First-principles data

| compound | symmetry | system | theory | remark | result | observed |
|---|---|---|---|---|---|---|
| rhombohedral ordered Sn0.4Si0.6 | No. 160 | neutral Vac_{Si} center (site 6 of 6), calculated in a cell of 30 atoms | DFT (PBEsol) | - | mean outward relaxation of the nearest neighbours around the defect -0.459 Å; displacement d_max of the most displaced host atom 0.780 Å | - |
| rock-salt KCl(001) surface | - | film thickness 12.5 Å | DFT (r2SCAN) | - | conduction band minimum below the vacuum level 0.73 eV | KCl (Fm-3m): electron affinity 0.4 eV |
| rhombohedral PtTe | No. 166 | Sb_{Te} center, doped at 1 in 14, biaxially strained by +1% in the (0001) plane | PW91 | doubtful: it includes the strain energy of another functional's geometry | substitution energy E_sub 0.12 eV | - |
| orthorhombic Pt3Sc2Si2(010) surface | No. 55 | film thickness 13.0 Å | r2SCAN+rVV10 | doubtful: it includes the strain energy of another functional's geometry | surface energy σ 2.19 J/m2 | - |
| CuInSTe | R3m | Pt substituting for Cu, 1 in 7 | DFT (r2SCAN) | - | length of lattice vector a 4.201 Å; cell length c 20.50 Å; mean distance between the dopant and its 4 nearest neighbours 2.524 Å; change in cell volume per atom 0.791 % | - |
| HfZrN2 | P-6m2 | (11-20) surface, 9.4 Å film | DFT (PBEsol) | - | surface energy σ 2.83 J/m2 | - |
| orthorhombic Ga2NAs | No. 31 | - | DFT (PBEsol) | - | calculated bandgap 0.00 eV | - |
| hexagonal WS2 | No. 194 | freestanding sheet, layer count 5 | r2SCAN+rVV10 | - | E_vac − E_VBM 5.35 eV | WS2 (R3m): ionisation energy 5.74 eV (film, 1 layer) |
| orthorhombic TiTaSi2(100) surface | No. 65 | film thickness 10.7 Å | DFT (PBE) | - | average DOS within approximately ±0.2 eV of the Fermi level 0.657 states/eV per atom | - |
| L11 PtCu | R-3m | (10-10) surface, 3.9 Å film | BLYP | - | average DOS within approximately ±0.2 eV of the Fermi level 0.783 states/eV per atom | - |
| In3Se2S | Cm | sheet, 2 layers | PBE+D3(BJ) | - | electron effective mass m* 0.17 m_e | - |
| orthorhombic VMgLiO4 | No. 63 | - | DFT (PBE) | - | length of lattice vector a 5.686 Å; b lattice parameter 8.660 Å; cell length c 6.283 Å; D_calc 3.139 g cm⁻³; avg. NN distance r_NN 1.809 Å; mean separation ⟨d⟩ between lithium and its 4 closest neighbors 2.028 Å | a = 5.628, b = 8.612, c = 6.238 Å (293 K, diffraction, on the paper's own axes) |
| Sn3GeO8 | Cmmm | - | DFT-LDA | - | calculated bandgap 1.10 eV | - |
| Hf3Ge2 | P4/mbm | (100) surface, 7.1 Å film | DFT (r2SCAN) | - | electron work function 3.91 eV | - |
| Ga7AlN8 | Cm | C substituting for N (site 2 of 8), 6.25% C | DFT (PBEsol) | - | length of lattice vector a 21.50 Å; b lattice parameter 3.173 Å; cell length c 5.492 Å; mean distance between the dopant and its 4 nearest neighbours 1.959 Å; change in cell volume per atom 0.651 % | - |
| marcasite-type OsP2(010) surface | No. 58 | film thickness 14.7 Å | DFT (r2SCAN) | - | surface energy σ 2.00 J/m2 | - |
| orthorhombic GeSi2C2Sn(100) surface | No. 44 | film thickness 7.8 Å | DFT (PBEsol) | - | avg. NN distance r_NN 2.009 Å; slab thickness between the outermost nuclei 6.656 Å; minimum interatomic distance 1.773 Å | - |
| TiNbGe2Si2 | C2 | (100) surface, 8.5 Å film | DFT (PBEsol) | - | average DOS within approximately ±0.2 eV of the Fermi level 0.582 states/eV per atom | - |
| MgZnSi2N4 | P21 | neutral Si-on-N antisite (site 2 of 4), 32-atom cell, from the pure elements | SevenNet-l3i5 (machine-learned potential) | - | E_f 6.47 eV | - |
| FeSb3 skutterudite | - | neutral Fe_{Sb} center, calculated in a cell of 32 atoms | DFT (PBE) | - | average DOS within approximately ±0.4 eV of the Fermi level 0.794 states/eV per atom; spin polarization near E_F -48.18 %; M_tot per cell 8.895 μB; largest on-site spin moment 2.558 μB | - |
| cubic ordered Si0.875Ge0.125 | No. 215 | neutral Vac_{Si} center (next to 1 Ge and 3 Si), calculated in a cell of 32 atoms | DFT (PBEsol) | doubtful: the moment doesn't fit the electron count, so bands are partly filled on this k-mesh | M_tot per cell 0.526 μB; largest on-site spin moment 0.041 μB | - |
| rhombohedral FeNi(11-20) surface | No. 166 | film thickness 3.8 Å | DFT (PBE) | - | avg. NN distance r_NN 2.377 Å; slab thickness between the outermost nuclei 2.350 Å; minimum interatomic distance 2.309 Å | - |
| monoclinic AlAgSSe(010) surface | No. 9 | film thickness 4.1 Å | DFT (r2SCAN) | doubtful: it includes the strain energy of another functional's geometry | surface energy σ 0.38 J/m2 | - |
| dhcp Al(0001) surface | - | film thickness 16.4 Å | MACE-MPA-0 (machine-learned potential) | - | surface energy σ 0.75 J/m2 | Al (fcc, Fm-3m): mean surface energy 1.1 J/m² |
| tetragonal TiCdCu2S4(100) surface | No. 121 | film thickness 10.9 Å | DFT (PBEsol) | - | E_vac − E_VBM 6.30 eV | - |
| orthorhombic NbPSe(001) surface | No. 71 | film thickness 12.4 Å | DFT (r2SCAN) | - | average DOS within approximately ±0.2 eV of the Fermi level 0.316 states/eV per atom | - |
| rhombohedral AlGaIn3P5 | No. 160 | - | DFT (PBEsol) | without LO-TO splitting | highest-frequency Γ mode without LO–TO splitting 436 cm^-1 | - |
| orthorhombic ordered W0.5Mo0.5O3 | No. 26 | freestanding sheet, 1 monolayer | rev-vdW-DF2 | doubtful | conduction band minimum below the vacuum level 7.84 eV | - |
| diamond-cubic Ge | No. 227 | neutral Ge_{i} center, 32-atom cell, chemical potentials of the pure elements | DFT (PBEsol) | - | E_f 3.40 eV | - |
| B2 LiMg | Pm-3m | - | DFT (PBE) | - | bulk modulus B_0 26 GPa | - |
| Sb2Te3 | - | sheet | hybrid DFT (HSE06) | - | E_vac − E_VBM 5.40 eV | - |
| ZnTe | P63mc | neutral Zn vacancy (site 2 of 2), 32-atom cell, Te-rich | DFT (PBE) | doubtful: it includes the strain energy of another functional's geometry | E_f 0.82 eV | - |